* ZnIn2Se4 (I-4), +1.5% biaxial strain in the (001) plane: DFT (LDA) calculated band-gap energy 0.86 eV [expt.: unstrained ZnIn2Se4 (defect chalcopyrite, I-4): band gap 1.82 eV (298 K)]
* cubic ordered NaBr0.75Cl0.25 (Pm-3m): HSE06@PBE calculated band-gap energy 5.56 eV
* cubic LiLu2Pt (Fm-3m), uniaxial ε_[001] = +1.6%, ε⊥ = 0: DFT-PBEsol calculated band-gap energy 0.00 eV
* trigonal SnGe2SeTe2 (P3m1), sheared by +1.8% between the [0001] and [1-100] axes: DFT-PBE calculated band-gap energy 0.45 eV
* rhombohedral PbSi4C2Ge3 (R3m): DFT (LDA) calculated band-gap energy 0.00 eV
* Ba2BiTaO6 (R-3): DFT (r2SCAN) calculated band-gap energy 2.90 eV [expt.: Ba2BiTaO6 (R-3): band gap 3.2 eV (film, 40 nm, optical absorption)]
* rhombohedral Fe2O3 (R-3c), biaxial ε∥ = +3%, (0001) plane: DFT-PBEsol calculated band-gap energy 0.00 eV [expt.: Fe2O3 (hematite, R-3c): band gap 2.3 eV (298 K, n-type)]
* rhombohedral SbVC2 (R3m): PBE+D3(BJ) (remark: doubtful: the gap is so narrow that the bands may be crossed or inverted) calculated band-gap energy 0.09 eV
* cinnabar-type HgSe, biaxial ε∥ = +1.5%, (10-10) plane: GW (G0W0 from PBE) calculated band-gap energy 1.07 eV [expt.: unstrained HgSe (F-43m): band gap 0.0 eV (zero-gap material)]
* Pd3Nb2Te8 (Pbam): r²SCANh calculated band-gap energy 0.63 eV
* hexagonal ordered Sr0.5Ca0.5O (P-6m2), +2% [1-100] uniaxial strain: DFT-PBE calculated band-gap energy 3.08 eV
* ordered Hf0.75Zr0.25Se2, 2D slab, biaxially strained in plane by +2.25%: PBE0@PBE calculated band-gap energy 2.37 eV
* Ga6P5As (P-4m2): PBEsol+SOC calculated band-gap energy 1.30 eV
* Sr2HfSnO6 (C2/m), at 12 GPa: HSE06@PBE calculated band-gap energy 6.67 eV
* ScInSi2O7 (C2), -2% biaxial strain in the (010) plane: DFT-PBEsol calculated band-gap energy 3.60 eV
* orthorhombic ordered Sn0.1Ge0.9 (Imm2): DFT (r2SCAN) calculated band-gap energy 0.00 eV [expt.: Sn0.1Ge0.9 (alloy, Fd-3m): smallest direct gap 0.53 eV (film, 59 nm, 82 K, photovoltage spectroscopy)]
* Ta2CrN3 (P-6): hybrid DFT (HSE06) calculated band-gap energy 0.00 eV
* orthorhombic Sc6InN7 (Immm): DFT (LDA) calculated band-gap energy 0.31 eV
* Y2SSe2 (P-6m2), +2% biaxial strain in the (0001) plane: GW (G0W0 from PBE) calculated band-gap energy 2.15 eV
* trigonal YLuAl2O6 (P-3m1), biaxial ε∥ = -0.8%, (0001) plane: DFT-PBE calculated band-gap energy 3.66 eV
* monoclinic LuNbO4 (P2/c), biaxial ε∥ = +0.75%, (001) plane: HSE06@PBE calculated band-gap energy 5.45 eV
* tetragonal Ta3W3N4 (P4mm), +1.5% [001] uniaxial strain: r²SCAN+rVV10 calculated band-gap energy 0.00 eV
* cubic RuSi (P213), fixed FeSi cell: DFT-PBE calculated band-gap energy 0.21 eV
* tetragonal NaSr2SiBr (P4mm), fixed NaSr2SiI cell: DFT (LDA) calculated band-gap energy 0.00 eV
* hexagonal YScO3 (P63/mmc): hybrid DFT (HSE06) calculated band-gap energy 4.92 eV [expt.: YScO3 (amorphous): band gap 6.0 eV (film)]
* SrAg2Si2 (I4/mmm), +1% biaxial strain in the (001) plane: DFT-PBEsol calculated band-gap energy 0.00 eV
* orthorhombic Sn2HfTiO6 (Amm2), -2.4% [001] uniaxial strain: revPBE calculated band-gap energy 1.96 eV
* monoclinic Pb2P2S7 (C2): HSE06@PBE calculated band-gap energy 2.40 eV
* C54-TiSi2, -1.5% [001] uniaxial strain: DFT-PBE calculated band-gap energy 0.00 eV [expt.: unstrained TiSi2 (Fddd): band gap 0 eV (a metal, no gap)]
* PbHgTe2 (P4/mmm), on the lattice of CdHgTe2: DFT-PBEsol calculated band-gap energy 0.00 eV
* monoclinic HfPtSe4 (P2/m), biaxial ε∥ = -0.5%, (100) plane: DFT (LDA) (remark: doubtful: the gap is so narrow that the bands may be crossed or inverted) calculated band-gap energy 0.05 eV
* CdZn5S3Se3 (P3m1), +1.5% shear strain between [1-100] and [11-20]: HSE06@PBE calculated band-gap energy 2.06 eV